First-principles data

PET-MAD-S 1.6 (machine-learned potential) gives MgSb2 (P21/m) (remark: doubtful: it relaxed to a cell whose proportions differ from the given one's by over 8%) a V/N of 30.4 Å^3/atom.
PBE gives CdMg$_3$O$_4$ (Pm) a V/N of 13.3 Å^3/atom.
optB88-vdW predicts that InBSb$_2$ (R3m) (at 4.5 gigapascals) has a V/N of 25.3 Å^3/atom.
PBE predicts that cubic perovskite CsCaBr$_3$ has a V/N of 38.4 Å^3/atom.
PBE gives Fe$_8$Co$_7$Pd (P4/mmm) a V/N of 11.8 Å^3/atom.
As measured, WIr3 (P63/mmc) has a volume of 14.35 Å³/atom (diffraction). PBEsol gives WIr$_3$ (Pm-3m) a V/N of 14.4 Å^3/atom.
PET-MAD-S 1.6 (machine-learned potential) gives Ta$_5$Nb (P2/m) a V/N of 18.2 Å^3/atom.
SevenNet-0 (machine-learned potential) gives RuTaNbO6 (C2/m) a V/N of 11.8 Å^3/atom.
MACE-MPA-0+D3(BJ) (machine-learned potential) predicts that TaNb$_3$N$_4$ (Pmm2) has a V/N of 10.8 Å^3/atom.
As measured, RuO2 (P42/mnm) has a volume of 10.46 Å³/atom (diffraction). MACE-MPA-0 (machine-learned potential) predicts that RuO$_2$ (Pa-3) has a V/N of 10.0 Å^3/atom.
AM05 gives Si$_3$P$_4$ (I-43d) a V/N of 18.0 Å^3/atom.
PET-OMat-S (machine-learned potential) gives Ag$_2$CuSn (P2$_1$/m) ((001) in-plane biaxial strain of -2.4%) a V/N of 17.8 Å^3/atom.
WC gives Pb$_2$TeS (P4/mmm) (at 1 gigapascals) a V/N of 29.8 Å^3/atom.
PBE gives MgAl$_2$HfO$_6$ (P4/mmm) a V/N of 9.7 Å^3/atom.
SevenNet-l3i5 (machine-learned potential) gives Hf$_4$AlN$_3$ (P6$_3$/mmc) a V/N of 13.9 Å^3/atom.
In the lab, unstrained BaGa2H2 (P-3m1) shows a volume of 17.40 Å³/atom (diffraction). PET-MAD-S 1.6 (machine-learned potential) predicts that BaGa$_2$H$_2$ (P-3m1) (-3% strain applied along the [0001] axis) has a V/N of 17.2 Å^3/atom.
PET-OMAD-S (machine-learned potential) gives Sr$_4$Cd$_4$Pb$_3$Te$_3$ (Cm) ((001) in-plane biaxial strain of -3%) a V/N of 30.8 Å^3/atom.
MACE-MPA-0 (machine-learned potential) gives Eu$_2$STe (P4/mmm) (-1% strain applied along the [001] axis) a V/N of 30.3 Å^3/atom.
RPBE gives CoNiSi$_4$ (P4/nmm) a V/N of 13.2 Å^3/atom.
PBE predicts that KTiPBr$_2$ (P-6m2) has a V/N of 29.0 Å^3/atom.
Measurements on ScAlO3 (Pnma) at ambient pressure find a volume of 9.30 Å³/atom (diffraction). WC gives ScAlO$_3$ (I4/mcm) (at 8 gigapascals) a V/N of 9.1 Å^3/atom.
PBE gives FeSi (Fm-3m) (remark: not the ground state) a V/N of 13.5 Å^3/atom.
As measured, Te (P3221) has a volume of 33.77 Å³/atom (diffraction). r2SCAN gives Te (Pm-3m) a V/N of 32.2 Å^3/atom.
PBEsol gives ScYAg6 (R-3m) a V/N of 18.6 Å^3/atom.
PBE predicts that Ag$_3$CuI$_4$ (P-43m) ((110) in-plane biaxial strain of +0.8%) has a V/N of 34.3 Å^3/atom.
PBEsol gives Ge3Si3N8 (P-6) (+2% biaxial strain in the (0001) plane) a V/N of 11.7 Å^3/atom.
In experiments on PtSn2 (Fm-3m), the volume is 22.19 Å³/atom (diffraction). PBEsol predicts that fluorite-type PtSn$_2$ has a V/N of 22.4 Å^3/atom.
PBE gives HfWSe$_5$ (I4mm) a V/N of 40.7 Å^3/atom.
LDA gives Zr2SiAs (Pmn21) a V/N of 17.5 Å^3/atom.
Measurements on Sb2Se3 (Pnma) find a volume of 26.92 Å³/atom (diffraction). PBE+D3(BJ) gives Sb2Se3 (Pnma) a V/N of 26.3 Å^3/atom.
Measurements on Pt3Pb (Pm-3m) find a volume of 16.71 Å³/atom (diffraction). PBE predicts that L12 Pt3Pb (Pm-3m) has a V/N of 17.6 Å^3/atom.
rev-vdW-DF2 gives GaSBr (Pmmn) a V/N of 23.1 Å^3/atom.